First-principles data

ScAgCuIn (F-43m) / LDA / density of states within about 0.2 eV of the Fermi level: 0.392 states/eV per atom / mean Fermi velocity: 5.963 10⁵ m/s
TiRh2Al3 (Pm) / r2SCAN+SOC / volume: 14.6 Å³ per atom
GaAsO4 (I-4) / PBEsol (remark: doubtful) / hole mass (harmonic mean over directions): 3.537 m_e
Eu4SSe2Te (Cmmm) / r2SCAN / density of states within about 0.2 eV of the Fermi level: 1.364 states/eV per atom / spin polarisation near the Fermi level: 99.43 % / shear modulus (Hill average): 32.70 GPa / Young's modulus (Hill average): 78.88 GPa / largest spin moment on one atom: 6.882 μB / Poisson's ratio (Hill average): 0.206
ordered Zn0.5Hg0.5Te (P3m1) / r2SCAN / computed smallest direct gap: 0.391 eV
Pt3Pd3Ag3AlIn2 (Cmm2) / r2SCAN / lowest optical phonon at the zone centre (negative if imaginary): 72.98 cm⁻¹
ordered Ta0.75Nb0.25S2 (R-3m) / BEEF-vdW / computed band gap: 0.00 eV
CuRhPt4Al6 (I4/mmm) / r2SCAN / lowest optical phonon at the zone centre (negative if imaginary): 49.38 cm⁻¹
MgAs2 (I4122) / DSH / computed band gap: 1.54 eV
CsLaSTe (R3m) / r2SCAN / static dielectric constant: 12.4
Ag2PtCuAl2 (C2) / AM05 (remark: doubtful: the cells may differ in a second way, such as a distortion that only some of them made, so their differences needn't come from the stated change) / volume: 15.0 Å³ per atom
GaPS2Se2 (P1) / r2SCAN / formation energy: -0.45 eV per atom
ordered TiGa0.5Al0.5 (Fm-3m) / MACE-MPA-0 (machine-learned potential) (remark: doubtful: the cell is unstable against strain in DFT) / elastic constant C11: 21.55 GPa / elastic constant C12: 123.7 GPa / elastic constant C44: 49.96 GPa
ZnGeN2 (R-3m) / LDA (VWN) / mean electron effective mass: 0.45 electron masses
NaMgSb (F-43m) / WC / hole mass (harmonic mean over directions): 0.224 m_e / shear modulus (Hill average): 21.23 GPa / Young's modulus (Hill average): 52.85 GPa / elastic constant C11: 63.52 GPa / elastic constant C12: 20.06 GPa
BAl4N2As3 (I-4m2) / rVV10 / formation energy: -0.46 eV per atom
hcp Al / SCAN+rVV10 / volume: 16.3 Å³ per atom [experimental value: Al (Fm-3m): volume 16.60 Å³/atom (diffraction)]
ScTa2Al4 (I4/mmm) / SevenNet-0 (machine-learned potential) / volume: 18.1 Å³ per atom
Ti2RhZn (Fm-3m) / PET-OMAD-S (machine-learned potential) (remark: without LO-TO splitting) / highest zone-center phonon frequency: 228 cm⁻¹
Y2SbTe (R3m) / PET-MAD-S 1.6 (machine-learned potential) / bulk modulus: 58 GPa
InGaTeS5 (P1) / PBEsol (remark: doubtful: it relaxed to a cell whose proportions differ from the given one's by over 8%) / hole mass (harmonic mean over directions): 0.834 m_e / shear modulus (Hill average): 9.16 GPa / Young's modulus (Hill average): 22.91 GPa / highest zone-centre vibration of the computed cell: 374.1 cm⁻¹ / energy of mixing from In2TeS5 and Ga2TeS5 in the P1 structure: 1.538 meV/atom / Poisson's ratio (Hill average): 0.251
Ta5MoN6 (P-62m) / r2SCAN / formation energy: -1.18 eV per atom
2H-VTe2 / LDA / net magnetic moment: 0.20 μB per atom
ordered Ag2Te0.5Se0.5 (P4mm) / PBEsol / formation energy: 0.01 eV per atom
Ca4IrRhAg2N2 (I4/mmm) / rSCAN (remark: doubtful: it includes the strain energy of another functional's geometry) / energy of mixing from Ca2RhAgN and Ca2IrAgN in the P4/mmm structure: -2.640 meV/atom
Na2LiTaS4 (P-42m), +1% uniaxial strain along [100] / LDA / volume: 33.6 Å³ per atom
Ti5VCN5 (P3m1) / SevenNet-0 (machine-learned potential) / lowest optical phonon at the zone centre (negative if imaginary): 86.93 cm⁻¹
Si2GeC (Cm) / HSE06 / volume: 14.9 Å³ per atom
CsCu2RhCl6 (R-3), under 6 GPa / SevenNet-0 (machine-learned potential) / lowest optical phonon at the zone centre (negative if imaginary): 28.31 cm⁻¹
CaVMnP2 (I-4m2) / PBEsol / formation energy: -0.84 eV per atom
Mg3Hg4S5Se2 (R3m) / r2SCAN / mean electron effective mass: 0.10 electron masses
Ba4Tl3InAs4 (Cm) / r2SCAN+D4 / hole mass (harmonic mean over directions): 0.502 m_e